Calculated properties

Task: estimate the PBE result for Pb₂SbBr (P3m1).
Answer: volume per atom 39.4 A^3/atom

Q: What does r2SCAN give for In₂Ga₂AlSb₅ (indium gallium aluminum antimonide) (Imm2) ((001) plane strained biaxially by -3%)?
A: The calculated smallest valence-to-conduction band gap at the same k-point is 0.289 eV.

Measurements on GeO2 (P3121) find a band gap of 6.6 eV (hexagonal, quartz type).
Q: What does HSE06@PBE give for alpha-quartz GeO2 (P3121)?
A: The calculated band-gap energy is 5.29 eV.

Task: estimate the PET-MAD-S 1.6+D3(BJ) (machine-learned potential) result for YAlN₂ (yttrium aluminum nitride) (R3̄m).
Answer: volume per atom 11.2 A^3/atom

Task: estimate the PBEsol result for TaNbSb2 (Imm2) (remark: doubtful).
Answer: Hill-averaged shear modulus GH 52.83 GPa, Young's modulus (Voigt–Reuss–Hill average) 141.1 GPa, Poisson's ratio (Voigt–Reuss–Hill average) 0.335, speed of sound (longitudinal, polycrystalline) 4.531 km/s, shear sound speed (polycrystalline) 2.256 km/s and θD^el 274.5 K

Task: estimate the PBE result for FeSbAs (Pmn21) (+0.5% biaxial strain in the (001) plane).
Answer: volume per atom 17.8 A^3/atom

Task: estimate the PBE+SOC result for SnSi2O6 (C2) (on the lattice of TiSi2O6).
Answer: calculated smallest valence-to-conduction band gap at the same k-point 3.525 eV

Task: estimate the PBE result for the Hf-Zr compound HfZr (P6̄m2) (P = 3 GPa) (remark: without LO-TO splitting).
Answer: ω_max(Γ) 138 cm^-1

Experimentally, MnTe (P63/mmc) at ambient pressure has a volume of 25.20 Å³/atom (diffraction).
Q: What does r2SCAN give for manganese telluride (MnTe) (F4̄3m) (P = 3 GPa)?
A: The volume per atom is 30.5 A^3/atom.

Q: What does PBE give for the Ag-Cd-Sn compound Ag₅CdSn₂ (Pmm2) (+2% [100] uniaxial strain)?
A: The DOS within ~0.2 eV of EF is 0.263 states/eV per atom.

Q: What does WC give for W3GeSi5 (Fmm2) (-1% uniaxial strain along [001])?
A: The strain energy per atom is 1.909 meV per atom and the uniaxial stress σ (positive in tension) is -4.981 GPa.

Task: estimate the r2SCAN result for ScCu₃In₂O₆ (scandium copper indium oxide) (C2/m) (remark: doubtful: it includes the strain energy of another functional's geometry).
Answer: formation enthalpy -1.76 eV/atom

Task: estimate the GFN1-xTB (tight binding) result for AlGa₃As₃Sb (P3m1) ((101̄0) plane strained biaxially by -2.4%).
Answer: volume per atom 23.8 A^3/atom

Task: estimate the PBEsol result for In4Ga2As3Sb3 (C2) (-1.2% uniaxial strain along [001]).
Answer: strain energy per atom 0.639 meV per atom and uniaxial stress σ (positive in tension) -0.546 GPa

Q: What does Tersoff (force field) give for zincblende SiGe (F4̄3m) (shear strain of +1.12% between the [110] and [001] directions)?
A: The softest optical mode frequency at q = 0 (negative if unstable) is 443.5 cm^-1.

Task: estimate the AM05 result for yttrium tantalate (YTaO₄) (P2₁/c).
Answer: CBM effective mass 0.64 m_e

Task: estimate the PBEsol result for an ultrathin sheet of molybdenum disulfide (MoS₂) (strained +0.5% along both in-plane axes).
Answer: VBM depth below vacuum 6.00 eV

Q: What does MACE-MPA-0 (machine-learned potential) give for the Co-Au-In compound Co₇AuIn₄ (P2/m)?
A: The softest optical mode frequency at q = 0 (negative if unstable) is 54.39 cm^-1.

Experimentally, unstrained ZnS (F-43m) has a volume of 19.84 Å³/atom (diffraction).
Task: estimate the PBEsol+D3(BJ) result for zincblende zinc sulfide (F4̄3m) ((110) plane strained biaxially by -1.5%).
Answer: volume per atom 18.8 A^3/atom

Q: What does GFN1-xTB (tight binding) give for TiSi6C7 (R3m) (-0.75% uniaxial strain along [0001])?
A: The volume per atom is 11.2 A^3/atom.

Q: What does PBE give for orthorhombic lanthanum scandate ((001) plane strained biaxially by -2.4%)?
A: The maximum first-shell La–neighbour separation r_max is 2.875 Å and the out-of-plane strain normal to (001) is 1.899 %.

Q: What does PBEsol give for CdZnSe₂ (cadmium zinc selenide) (P3m1) (+1% (0001) biaxial strain, out-of-plane dimension fixed)?
A: The strain energy per atom is 1.564 meV per atom and the mean in-plane stress σ∥ (positive = tensile) is 1.199 GPa.

Q: What does r2SCAN give for AgYSTe (Pmm2)?
A: The volume per atom is 25.9 A^3/atom.

Q: What does PBE0@PBE give for CdZnSn₂O₆ (cadmium zinc tin oxide) (R3) ((0001) plane strained biaxially by +1%)?
A: The calculated band-gap energy is 3.51 eV.